DFT results

Compound, Symmetry, Case, Functional, Remark, Result, experiment
Na2TeO3, P321, -, r2SCAN+D3(BJ), -, formation enthalpy -1.60 eV atom⁻¹, Na2TeO3 (P21/c): formation enthalpy = -1003 kJ/mol
Ba5Te3SSe, Cm, -, GLLB-SC, -, computed electronic band gap 3.33 eV, -
Ir2CuAl, P4mm, -, PET-MAD-S 1.6 (machine-learned potential), without LO-TO splitting, highest Γ-point phonon frequency 334 cm⁻¹, -
KTlI2, R3m, +3% uniaxial strain along [11-20], PBEsol, -, minimum optical phonon frequency ω_min at the Γ point (imaginary modes negative) 41.63 cm⁻¹; mean high-frequency relative permittivity 4.122; n∞ (orientational average) 2.030, -
α-cristobalite GeO2, P41212, +2.25% uniaxial strain along [100], PBEsol, -, mean atomic volume 15.1 Å^3/atom, unstrained GeO2 (P42/mnm): volume = 9.22 Å³/atom (diffraction)
MgCd2Zn2Se5, Imm2, -, WC, -, mean atomic volume 26.0 Å^3/atom, -
BaRuCuGe2, I-4m2, -, PBEsol, -, minimum optical phonon frequency ω_min at the Γ point (imaginary modes negative) 92.86 cm⁻¹; e-ph resistivity at 300 K (I ∥ ab) 34.10 μΩ-cm; phonon-limited resistivity along the c axis at 300 K 101.9 μΩ-cm; λe-ph 0.411; electron mean free path (EMFP) at 300 K 4.164 nm, -
HfThCl8, I-4m2, +0.5% biaxial strain in the (110) plane, DD-RSH-CAM, -, computed direct band gap 5.895 eV, -
In3P2As, P-3m1, -, LDA, doubtful: it includes the strain energy of another functional's geometry, formation enthalpy -0.05 eV atom⁻¹, -
Hf2SnS4TeSe, Cm, -, r2SCAN+D3(BJ), -, lattice constant a 14.16 Å; lattice parameter b 3.727 Å; unit-cell parameter c 9.076 Å; crystallographic density Dx 5.871 g/cm3; average nearest-neighbor distance 2.571 Å; β (conventional cell) 106.8 °, -
ZrTe2S6, C2/m, -, r2SCAN+D3(BJ), doubtful, CBM effective mass 0.45 m_0, -
Ti2Al, P63/mmc, -, PBEsol, -, DOS near EF (about ±0.2 eV) 1.127 states/eV per atom; G_VRH 69.34 GPa; isotropic Young's modulus in the Voigt–Reuss–Hill (VRH) scheme 174.8 GPa; c11 220.3 GPa; c12 105.0 GPa; c13 53.45 GPa, -
NiW3B4, Cm, +3.6% shear strain between [100] and [010], PBEsol, without LO-TO splitting, highest Γ-point phonon frequency 780 cm⁻¹, -
KLiBe2Sb2, P-3m1, -, PET-OMAD-S+D3(BJ) (machine-learned potential), -, G_VRH 28.00 GPa; isotropic Young's modulus in the Voigt–Reuss–Hill (VRH) scheme 69.66 GPa; c11 117.0 GPa; c12 28.01 GPa; c13 18.40 GPa; c33 64.24 GPa, -
Ca2Al3SnGe4, Cm, -, r²SCAN, doubtful: the cell and its end members may not have kept one structure, energy relative to the composition-weighted average of CaAl2Ge2 and CaSn2Ge2 in their P-3m1 forms 46.29 meV/atom, -
Mg2CdZnO4, R-3m, -, LDA, doubtful, hole eff. mass (directional harmonic avg.) 1.057 m_0, -